{"formula": "Ag7MnAs4", "sg": "P-42m, no. 111", "case": "under 1 GPa", "xc": "DFT (PBE)", "mean atomic volume [Å^3/atom]": 20.7}
{"formula": "ordered Hf0.75Zr0.25O2", "sg": "P-42m, no. 111", "xc": "PET-MAD-S 1.6 (machine-learned potential)", "mean atomic volume [Å^3/atom]": 11.2}
{"formula": "Pt2HgTe3", "sg": "P-3m1", "case": "-2% biaxial strain in the (0001) plane", "xc": "DFT (PBEsol)", "mean atomic volume [Å^3/atom]": 23.8}
{"formula": "LiYS2", "sg": "R-3m", "xc": "DFT (r2SCAN)", "mean atomic volume [Å^3/atom]": 20.4}
{"formula": "Ge2SiC", "sg": "P3m1, no. 156", "case": "under 0.5 GPa", "xc": "GFN1-xTB (tight binding)", "mean atomic volume [Å^3/atom]": 17.9}
{"formula": "ordered MgSn0.5Si0.5O3", "sg": "R3, no. 146", "case": "uniaxial strain ε = +2.4% along [0001]", "xc": "MACE-MPA-0+D3(BJ) (machine-learned potential)", "mean atomic volume [Å^3/atom]": 10.3}
{"formula": "Rb2Sn2O3", "sg": "R-3m", "case": "-0.5% biaxial strain in the (0001) plane", "xc": "DFT (PBE)", "mean atomic volume [Å^3/atom]": 24.4, "experimental value": "unstrained Rb2Sn2O3 (R-3m): volume = 23.07 Å³/atom (diffraction)"}
{"formula": "HfNbO4", "sg": "R-3m", "xc": "MACE-MPA-0 (machine-learned potential)", "mean atomic volume [Å^3/atom]": 10.8}
{"formula": "nickel monoaluminide (NiAl)", "sg": "R-3m, no. 166", "case": "biaxially strained by +0.8% in the (0001) plane", "xc": "DFT (PBE)", "mean atomic volume [Å^3/atom]": 12.8, "experimental value": "unstrained NiAl (Pm-3m): volume = 11.96 Å³/atom (diffraction)"}
{"formula": "Hg3In2S6", "sg": "P3m1", "case": "+1% uniaxial strain along [11-20]", "xc": "vdW-DF2", "mean atomic volume [Å^3/atom]": 28.6}
{"formula": "ordered Ge0.25Si0.75", "sg": "P-4m2, no. 115", "xc": "Tersoff (force field)", "mean atomic volume [Å^3/atom]": 20.6}
{"formula": "wurtzite aluminium antimonide", "sg": "P6_3mc, no. 186", "xc": "DFT (PBEsol)", "mean atomic volume [Å^3/atom]": 29.3, "experimental value": "AlSb (F-43m): volume = 28.86 Å³/atom (diffraction)"}
{"formula": "ordered Cd0.25Hg0.25Zn0.5Se", "sg": "P3m1, no. 156", "case": "P3m1 site ordering, fraction of unlike pairs = 30%", "xc": "PET-OMAD-S (machine-learned potential)", "mean atomic volume [Å^3/atom]": 25.3}
{"formula": "Al2Cu", "sg": "P-3m1, no. 164", "xc": "revPBE", "mean atomic volume [Å^3/atom]": 14.9, "experimental value": "Al2Cu (I4/mcm): volume = 14.96 Å³/atom (diffraction)"}
{"formula": "Nb2W3C2N3", "sg": "Pm, no. 6", "case": "biaxially strained by +2% in the (010) plane", "xc": "PET-OMat-S (machine-learned potential)", "mean atomic volume [Å^3/atom]": 11.1}
{"formula": "niobium monoarsenide (NbAs)", "sg": "I4_1md, no. 109", "xc": "DFT (LDA)", "mean atomic volume [Å^3/atom]": 17.1, "experimental value": "volume = 17.39 Å³/atom (diffraction)"}